First-principles data

When the Ni_Cu defect in AgCuIn4 (I422) (substitution level 1/4) is calculated with r²SCAN, the D(E) averaged from about 0.4 eV below to about 0.4 eV above E_F is 0.371 states/eV per atom.
Measurements on LiAlO2 (P41212) find a volume of 10.52 Å³/atom (diffraction). When alpha-LiAlO2 is calculated with MACE-MPA-0 (machine-learned potential), the cell volume per atom is 8.3 Å³ per atom.
When a sheet of In2ClBr (Amm2) (2 layers) is calculated with HSE06@PBE, the computed smallest valence-to-conduction band gap at the same k-point is 2.075 eV.
When the (010) surface of InGa2Al2As5 (Cm) (4.1 Å film) is calculated with r²SCAN (remark: doubtful: it includes the strain energy of another functional's geometry), the surface formation energy is 0.58 J/m^2.